We ran PET-OMat-S (machine-learned potential) on Hf2RuNiSi2 (R-3m) and found that its lowest optical phonon at the zone centre (negative if imaginary) is 108.5 cm⁻¹.
We ran PBEsol on Ta3VS10 (Pm) (remark: without LO-TO splitting) and found that its top optical phonon is 606 cm⁻¹.
We ran PBEsol on PbHg3Se2Te2 (Cm) (remark: doubtful: the gap is so narrow that the bands may be inverted) and found that its hole mass (harmonic mean over directions) is 0.661 m_e.
When wurtzite InN (P63mc) (+1.5% biaxial strain in the (0001) plane) is calculated with PBE, the volume is 16 Å³ per atom. As measured, unstrained InN (P63mc) has a volume of 15.39 Å³/atom (diffraction).